DFT results

orthorhombic ZnV2O6 (zinc metavanadate) (Amm2, orthorhombic) by DFT-HSE06 => calculated bandgap energy 3.30 eV; vs expt.: ZnV2O6 (C2/m): band gap = 2.09 eV (powder, diffuse reflectance)